Compound, Symmetry, System, Functional, Remark, Result, lab value
"Al0.67Sc0.33N (wurtzite), Lu content 4.17% of cation sites", -, "stress-free, one quasi-random Al30Sc16Lu2N48 cell, single domain", HSE06, the same calculation in r2SCAN+rVV10 missed its lab check, "d33 piezoelectric coefficient 26.9 pm/V; d31 piezoelectric coefficient -9.6 pm/V; d15 piezoelectric coefficient -2.1 pm/V; film piezoelectric modulus d33,f under substrate clamping, along c 13.62 pm/V", -
the gas-phase reaction In(OiPr)3 + H2O → In(OH)(OiPr)2 + iPrOH, -, -, transition-state theory on r2SCAN-D4//PBE0-D3(BJ), not checked against measurements; the saddle lies below the separated products; the reactants first form a complex; the barrier from the reactants' complex may be much higher; at the collision or kT/h limit, decadic logarithm of the rate per molecule (s⁻¹) at T = 300 °C with 100 Pa of the co-reactant 6.9; decadic logarithm of the rate per molecule (s⁻¹) at T = 400 °C with 100 Pa of the co-reactant 6.9, -
Cu, Fm-3m, "freestanding 1.86 nm thick membrane with (111) surface orientation, made, 9 atomic layers, with 9 F atoms/nm² adsorbed in an ordered layer on the top face", r2SCAN, -, separation of atomic planes 1 and 2 from the top after relaxation 2.042 Å; separation of atomic planes 2 and 3 from the top after relaxation 2.074 Å; separation of atomic planes 3 and 4 from the top after relaxation 2.071 Å, -
"SiHMe3 adsorbed on a free monolayer of MoS2, with one top S in 16 missing", -, "coverage 0.72 per nm², intact", r2SCAN+rVV10, -, surface preparation energy (distortion to the adsorption geometry) 0.00 eV; E(adsorbate in adsorbed geometry) − E(relaxed free adsorbate) 0.00 eV; interaction energy between the deformed adsorbate and the deformed surface -0.40 eV; adsorption energy contribution from nonlocal vdW correlation -0.30 eV, -
gas-phase protolysis Ir(MeCp)(cod) + CH3OH → Ir(CH3O)(cod) + MeCpH, -, "MeCpH: 1-methylcyclopentadiene, cod: 1,5-cyclooctadiene", r2SCAN-D4//ωB97X-D3(BJ), the same calculation in ωB97M-V missed its lab check on transition metals' reaction enthalpies, ΔH_rxn at 298 K 166.1 kJ/mol, -
hexafluorobutadiene adsorbed on bare Ni(111), -, "coverage 1.20 per nm², intact", rev-vdW-DF2, the same calculation in r2SCAN+rVV10 missed its lab check, "adsorption energy, defined as E(adsorbate/surface) − E(surface) − E(free adsorbate) -1.75 eV", -
the gas-phase dissociative electron attachment e⁻ + ZrCpH3 → ZrCpH2 + H⁻, -, -, CCSD(T)//ωB97X-D3(BJ), not checked against measurements, thermodynamic threshold (T = 0 K) 2.39 eV, -
wet-etch step in which F⁻(aq) cleaves the Si-O bond of Si(OH)3-OB(OH)2 (model cluster for borosilicate glass), -, "3 further explicit waters, etchant at 1 mol/L, associative path", LC-ωPBE-D3(BJ)/SMD//B3LYP-D4, this method missed its lab check, "Gibbs free energy barrier at 25 °C (largest rise from the reactants or any preceding minimum) 56.5 kJ/mol; log10 k (Eyring, per bond, k in s⁻¹, 25 °C, 1 M etchant) 2.9", -
NiSi (nickel silicide), Pnma, MnP type structure, PBEsol, -, average volume per atom 11.8 A^3/atom, volume 12.10 Å³/atom (diffraction)
Cu substituting for Al at the Σ11 (113)[1-10] symmetric tilt grain boundary in L12 Al3Sc, -, "most stable site, one solute atom per 1.11 nm²", r2SCAN, -, d_min(Cu-Al) at the Cu solute 2.61 Å; d_min(Cu-Sc) at the Cu solute 2.90 Å; q_Bader of the Cu solute -0.99 e; atomic volume of the Cu solute (Voronoi) 16.6 Å3, -
TiN(100) (clean surface), -, "reaction RuCp2 → C10H9Ru* + H* (by C-H scission, on the surface's metal atoms; RuCp2 = bis(cyclopentadienyl)ruthenium) at a full inhibitor layer of 3-hexyne (bound by hexyne → C6H9* + ½ H2; 2.8 per nm²), less one molecule per cell,, 1.78 nm² cell", r2SCAN+rVV10, -, reacting C-H distance at the transition state 1.67 Å; reacting H-Ti distance at the transition state 1.75 Å; reacting C-Ti distance at the transition state 2.20 Å, -
"MoF6 adsorbed on bare cubic TaN(100), distorted", -, "coverage 0.65 per nm², intact", vdW-DF2, "the thin slab distorts; the surface is metastable, as it has a lower form; at best metastable, as a reacted form is lower in r2SCAN+rVV10", shortest F_ads–Ta_surf bond distance 2.10 Å, -